PBEsol predicts that orthorhombic HfTi3O8 (No. 47) (uniaxial [010] strain of +1.6%, laterally clamped) has a computed VBM–CBM gap of 1.78 eV.
r2SCAN gives hexagonal MoP (molybdenum phosphide) (No. 187) (uniaxial strain ε = +2.4% along [11-20]) a computed VBM–CBM gap of 0.00 eV. Experimentally, unstrained MoP (P-6m2) has a band gap of 0 eV (a metal, no gap).
GW (G0W0@PBE) gives tetragonal TiO2 (titania) (No. 137) (with the lattice vectors of ZrO2) a computed VBM–CBM gap of 2.77 eV. When unstrained TiO2 (anatase, I41/amd) is measured, the band gap is 3.2 eV.
SCAN predicts that D03 Fe3Ga (Fm-3m) has a computed VBM–CBM gap of 0.00 eV.
GW (G0W0@PBE) predicts that rhombohedral ScAlO3 (scandium aluminate) (No. 160) (uniaxial strain ε = +2% along [11-20]) has a computed VBM–CBM gap of 6.35 eV.
HSE06 gives monoclinic In5GaNAs5 (No. 8) (remark: doubtful: the step to a band edge, which was taken from another method's bands, may not hold here) a computed VBM–CBM gap of 0.00 eV.
PBEsol predicts that Al (aluminum) has a computed VBM–CBM gap of 0.00 eV. Measurements on Al (Fm-3m) find a band gap of 0 eV (a metal, no gap).
PBE+SOC gives a 2D form of TiMo3Se4Te4 a computed VBM–CBM gap of 0.00 eV.